With DFT (r2SCAN), we obtain for the (10-10) surface plane of Y<sub>3</sub>InN<sub>2</sub> (yttrium indium nitride) (space group P6<sub>3</sub>/mmc) a surface energy of 1.08 J/m2.
Calculations on the (11-1) surface plane of CoCrB<sub>2</sub>O<sub>6</sub> (space group C2/c) with r2SCAN+U yield a surface energy of 0.83 J/m2.
Calculations on Lu<sub>2</sub>ZrO<sub>5</sub> (lutetium zirconium oxide) (space group Cmcm) with DFT (r2SCAN) yield a mean linear thermal expansion at 300 K in the full quasi-harmonic approximation by r2SCAN of 4.1 10⁻⁶/K, a share of the positive part of the expansion at 300 K that modes with a negative Grüneisen parameter cancel, by r2SCAN of 20 %, a lowest thermal expansion in any direction at 300 K by r2SCAN of 3.0 10⁻⁶/K and a highest thermal expansion in any direction at 300 K by r2SCAN of 5.1 10⁻⁶/K.
With DD-RSH-CAM with spin-orbit coupling, we obtain for LiAgBeSiTe<sub>4</sub> (space group I-4) a calculated excess of the least direct gap over the band gap by DD-RSH-CAM of 0.21 eV.
With r2SCAN+rVV10, we obtain for PbSiF<sub>6</sub> (lead fluorosilicate) (space group P-1) a density of 5.99 g/cm³, an energy above competing phases of 12 meV/atom and a cohesive energy of 4.81 eV/atom.
With DFT (r2SCAN), we obtain for Ag<sub>3</sub>SeS<sub>2</sub> (space group I-4m2) a root-mean-square Fermi velocity of 4.62 10⁵ m/s, a plasma frequency along a of 4.79 eV, a plasma frequency along b of 4.79 eV and a plasma frequency along c of 4.45 eV.
Calculations on Hf<sub>2</sub>TaN<sub>3</sub> (hafnium tantalum nitride) (space group P6<sub>3</sub>/mmc) with DFT (r2SCAN) yield a shear modulus of 178 GPa and a Young's modulus of 448 GPa.
With Boltzmann equation in PET-MAD, on a structure that the potential relaxed and DFT didn't, we obtain for SrPb<sub>4</sub>Se<sub>5</sub> (strontium lead selenide) (space group I4/m) (temperature: 300) a mean width of the phonons, as a share of their frequency, at 300 K by the Boltzmann equation in a learned potential of 10.60 %.
Calculations on Mn<sub>5</sub>Ti<sub>4</sub>O<sub>18</sub> (manganese titanium oxide) (space group P-1) with DFT (r2SCAN) yield a formation energy of -2.56 eV/atom.
Calculations on the (100) surface plane of TlPb<sub>2</sub>InSe<sub>4</sub> (thallium lead indium selenide) (space group C2/m) with DFT (r2SCAN) yield a surface energy of 0.21 J/m2.
Calculations on CuHg<sub>2</sub>GaS<sub>4</sub> (copper mercury gallium sulfide) (space group I-42m) with hybrid DFT (HSE06) yield a volume of 22.2 Å³/atom.
With DFT-PBEsol, we obtain for Cr<sub>3</sub>CoBe<sub>3</sub>B<sub>2</sub> (chromium cobalt beryllium boride) (space group P-62m) a largest atomic moment of 0.47 μB, a magnetisation of 0.27 T, a size of the spin polarisation at Fermi level of 32 % and a lead of parallel spins over the best other order of 8 meV per magnetic atom.
Calculations on HgPt3S4 (space group P21/c) (carriers: electrons) with HSE06 with spin-orbit coupling where it matters, at 300 K yield a density-of-states mass of the electrons in HSE06 of 1.59 mₑ.
In experiments on AlTi4N3 (P63/mmc), the bulk modulus is 216 GPa (powder, synchrotron X-ray diffraction in a diamond anvil cell to 55 GPa). Calculations on AlTi<sub>4</sub>N<sub>3</sub> (aluminum titanium nitride) (space group P6<sub>3</sub>/mmc) with DFT-PBEsol yield a bulk modulus of 213 GPa.
With DFT (r2SCAN), we obtain for SrBiCoTiO6 (space group P4mm) a volume of 13.0 Å³/atom.
Calculations on HgZnSi<sub>2</sub>P<sub>4</sub> (space group I-4) with hybrid DFT (HSE06) yield a magnetic moment of 0.00 μB/atom.
Calculations on Tl2VO4 (space group P-3m1) with r2SCAN+U yield a shear modulus of 22 GPa and a Young's modulus of 58 GPa.
Calculations on the (001) surface plane of MgCdZnAs<sub>2</sub> (magnesium cadmium zinc arsenide) (space group I4<sub>1</sub>/acd) with DFT (r2SCAN) yield a surface energy of 0.59 J/m2.
With hybrid DFT (HSE06), we obtain for LiIn<sub>4</sub>P<sub>3</sub>TeS (space group Imm2) a calculated band gap of 1.10 eV.
With HSE06+D3, we obtain for Al2WSiON4 (space group P3m1) (temperature: 300) a lattice thermal conductivity in its best direction at 300 K by the Boltzmann equation in HSE06 of 226.72 W/(m K), a mean lattice thermal conductivity with one isotope of each element at 300 K by the Boltzmann equation in HSE06 of 161.24 W/(m K), a share of the heat-carrying phonons' scattering that is by four-phonon collisions at 300 K by the Boltzmann equation in HSE06 of 2.0 %, a free path beyond which half of the heat is carried at 300 K by the Boltzmann equation in HSE06 of 158.4 nm, a lattice thermal conductivity along a at 300 K by the Boltzmann equation in HSE06 of 226.72 W/(m K) and a lattice thermal conductivity along b at 300 K by the Boltzmann equation in HSE06 of 226.72 W/(m K).
With DFT (r2SCAN), we obtain for the (103) surface of CuAlGeSiAs4 (space group I-4) a surface energy of 0.83 J/m2.
With r2SCAN+rVV10, we obtain for Pb<sub>7</sub>Sb<sub>2</sub>F<sub>20</sub> (space group Imm2) a formation energy of -2.56 eV/atom.
With DFT (r2SCAN), we obtain for HgGa<sub>2</sub>SiAs<sub>4</sub> (space group I-4) a shear modulus of 40 GPa and a Young's modulus of 101 GPa.
Calculations on intermetallic TaPt<sub>3</sub> (space group Pmmn) with DFT (r2SCAN) yield a magnetic moment of 0.00 μB/atom.